ordered In₀.₅Ga₀.₅AlS₃ in No. 8 was studied in PBEsol, where its mean atomic volume equals 19.9 Å³/atom.

Ti₃CN₂ in No. 11 was studied in MACE-MPA-0 (machine-learned potential), where its mean atomic volume equals 9.7 Å³/atom.

rhombohedral LaAlO₃ in No. 167 was studied in PBEsol, where its mean atomic volume equals 10.8 Å³/atom. In experiments on it, the volume is 10.85 Å³/atom (diffraction).

Within rigid-ion Morse (force field), tetragonal CaTiO₃ perovskite is found to have a mean atomic volume of 11.3 Å³/atom. When CaTiO3 (I4/mcm) is measured, the volume is 11.76 Å³/atom (298 K, diffraction).